DFT results

## ordered Si₀.₅Ge₀.₁₂₅Sn₀.₃₇₅ (space group P3m1)
PET-MAD-S 1.6 (machine-learned potential) results
V/N: 25.9 Å³ per atom

## Ba2Mg2AsSbF2 (space group P4mm)
PBEsol results
V/N: 23.9 Å³ per atom

## L10 CoPt (space group P4/mmm)
MACE-MPA-0 (machine-learned potential) results
V/N: 13.5 Å³ per atom
experiment: volume 13.34 Å³/atom (diffraction)

## Y3PbB (space group Pm-3m)
r²SCAN results
V/N: 25.6 Å³ per atom